Crystal & Symmetry & System & Functional & Remark & Result & observed \\
\hline
eta-Mn3N2 & I4/mmm & -2.4% uniaxial strain along [001], other dimensions held & DFT (LDA) & - & density of states within about 0.4 eV of the Fermi energy 0.473 states/eV per atom; maximum spin magnetic moment on a single atom 3.443 μ_B & unstrained Mn3N2 (I4/mmm): ordered moment = 3.4 μB (for Mn, 11 K, neutron powder diffraction) \\
HfCuZn2 & F-43m & - & hybrid DFT (HSE06) & - & heat of formation -0.15 eV/atom & - \\
monoclinic ClN$_{3}$Pb & P2$_{1}$/m, no. 11 & +2.4% uniaxial deformation along [001], cell otherwise fixed & LAK & - & calculated E$_{g}$ (direct) 3.469 eV & - \\
Cu2VTeS3 & Cm & - & HISS+SOC & - & density of states within about 0.2 eV of the Fermi energy 0.403 states/eV per atom & - \\
Sr3ZnN2O & P4/mmm & - & DFT (LDA) & - & lowest zone-center optical phonon frequency (negative if imaginary) 88.32 cm-1 & - \\
hexagonal GeKSb & P6$_{3}$mc, no. 186 & - & PBEsol+D3 & - & calculated E$_{gap}$ 0.34 eV & - \\
tetragonal AgCu$_{4}$ & I4/m, no. 87 & - & PET-OMAD-S (machine-learned potential) & - & lowest zone-center optical phonon frequency (negative if imaginary) 132.1 cm-1 & - \\
Ba2PdCu & Amm2 & - & hybrid DFT (HSE06) & - & density of states within about 0.2 eV of the Fermi energy 0.560 states/eV per atom; mean Fermi velocity ⟨v$_{F}$⟩ 4.883 10⁵ m/s & - \\
MnFe2In & Fm-3m & - & HSE03 & - & magnetic moment per atom 0.40 μ_B/atom & - \\
rhombohedral AlAsBi$_{4}$Ga$_{4}$ & R3m, no. 160 & - & DFT (PBEsol) & - & bulk modulus K 45 GPa & - \\
orthorhombic Ba$_{2}$CaO$_{4}$Zn & Cmmm, no. 65 & - & DFT (PBEsol) & - & mean atomic volume 17.1 Å³ per atom & - \\
tetragonal Ag$_{2}$AlGaS$_{4}$ & I$\bar{4}$, no. 82 & - & DFT (PBEsol) & without LO-TO splitting & ω$_{max}$(Γ) 425 cm-1 & - \\
orthorhombic Br$_{5}$FrK$_{4}$ & Immm, no. 71 & +3.6% uniaxial deformation along [010], cell otherwise fixed & DFT (r2SCAN) & without LO-TO splitting & ω$_{max}$(Γ) 141 cm-1 & - \\
monoclinic Ge$_{2}$O$_{7}$Sb$_{2}$ & C2/m, no. 12 & at 12 GPa & hybrid DFT (HSE06) & - & calculated E$_{gap}$ 2.61 eV & - \\
trigonal Hf$_{2}$N$_{5}$TaW$_{2}$ & P3m1, no. 156 & - & DFT (PBEsol) & without LO-TO splitting & ω$_{max}$(Γ) 606 cm-1 & - \\
trigonal FMnSe & P3m1, no. 156 & - & DFT (LDA) & - & calculated E$_{gap}$ 0.00 eV & - \\
Sr5MgS6 & C2/m & - & DFT (r2SCAN) & - & average ε$_{∞}$ 4.428; long-wavelength index of refraction (isotropic average) 2.104 & - \\
orthorhombic GeNbTa & Fmmm, no. 69 & +2% uniaxial deformation along [001], cell otherwise fixed & DFT (r2SCAN) & - & average nearest-neighbor distance 2.676 Å; smallest first-neighbour distance of tantalum 2.680 Å; distance from tantalum to the furthest atom in its first coordination sphere 3.363 Å & - \\
monoclinic Br$_{5}$ILi$_{2}$Te & Cm, no. 8 & +2% uniaxial deformation along [100], cell otherwise fixed & ωB97X & - & calculated E$_{g}$ (direct) 6.732 eV & - \\
trigonal CSi$_{5}$ & P3m1, no. 156 & - & r²SCAN+rVV10 & - & mean atomic volume 16.7 Å³ per atom & - \\
orthorhombic Ca$_{2}$FP & Pmmn, no. 59 & biaxially strained by +3% in the (001) plane, cell otherwise fixed & PBEsol+D3 & - & total energy per atom referenced to zero strain 16.59 meV/atom; average in-plane stress (tensile positive) 4.066 GPa & - \\
trigonal C$_{3}$Ta$_{3}$Ti$_{2}$W & P3m1, no. 156 & - & PET-OMAD-S (machine-learned potential) & - & C$_{44}$ 73.29 GPa; VRH Poisson's ratio 0.292; polycrystalline longitudinal elastic wave velocity v$_{l}$ 5.315 km/s; transverse acoustic velocity v$_{T}$ in polycrystalline form 2.879 km/s; Debye temperature from elastic constants 406.2 K & - \\
cubic Fe$_{2}$MnSi & Fm$\bar{3}$m, no. 225 & +1.5% uniaxial deformation along [001], cell otherwise fixed & hybrid DFT (HSE06) & doubtful & total energy per atom referenced to zero strain -14.36 meV/atom; applied uniaxial stress (σ > 0 for tension) -6.377 GPa & - \\
ε-triiron nitride & - & - & DFT (PBEsol) & without LO-TO splitting & ω$_{max}$(Γ) 603 cm-1 & - \\